When CsMgF3 in Pm-3m (+0.8% biaxial strain in the (001) plane) is calculated with HSE06@PBE, the theoretical E$_g$ is 9.06 eV.
We ran DFT-r2SCAN on rock-salt SnSe in Fm$\bar{3}$m, cubic and found that its K$_0$ is 53 GPa. Experimentally, SnSe (GeS-type orthorhombic (Phase I), Pnma) has a bulk modulus of 39.8 GPa (powder, 300 K, EOS fit to synchrotron XRD P-V data).
When InB$_3$N$_4$ in Imm2, orthorhombic is calculated with r2SCAN+D3(BJ), the theoretical density is 3.698 g/cc, the average nearest-neighbor distance is 1.519 Å, the lattice parameter along the a axis is 2.677 Å, the unit-cell parameter b is 13.36 Å, the lattice parameter c is 5.104 Å and the mean In-site bond distance (CN = 3) is 1.878 Å.
When cubic BAs in F$\bar{4}$3m, cubic is calculated with DFT-r2SCAN, the theoretical E$_g$ is 1.38 eV. In experiments on it, the band gap is 1.82 eV (cubic (zinc blende), single crystal, 300 K, UV-visible absorption).
We ran DFT-PBEsol on ordered Ge$_{0.875}$Si$_{0.125}$ in Pmm2, orthorhombic (ε$_{biax}$ = +1.5% in the (100) plane) and found that its longest Si–X distance (X = first-shell neighbor) is 2.438 Å and its strain perpendicular to the (100) plane is -0.638 %.
We ran PET-OMAD-S (machine-learned potential) on a sheet of MoSSe and found that its lowest Γ-point phonon frequency excluding acoustic modes (imaginary reported as negative) is 130.3 cm⁻¹.
When Ni5Cu3In4 in P3m1 is calculated with DFT-r2SCAN, the density of states N(E) averaged over approximately E$_F$ ± 0.4 eV is 0.515 states/eV per atom.
When chromium niobium oxide (CrNbO$_4$) in I$\bar{4}$m2, tetragonal (+1% (110) biaxial strain, out-of-plane dimension fixed) is calculated with r2SCAN+rVV10, the magnetic moment is 0.50 Bohr magnetons per atom.
When 2H-AgAlO$_2$ is calculated with PBE+D3, the V/N is 11.1 A^3/atom. Experimentally, it has a volume of 11.09 Å³/atom (diffraction).
We ran DFT-PBE on titanium vanadium silicide (Ti$_3$VSi$_8$) in C222, orthorhombic and found that its theoretical E$_g$ is 0.00 eV.
When Ga$_2$Se$_2$Te in R$\bar{3}$m, rhombohedral is calculated with DFT (LDA), the theoretical E$_g$ is 0.00 eV.
We ran optB88-vdW on WVGeSi$_3$ in Cm, monoclinic and found that its V/N is 14.0 A^3/atom.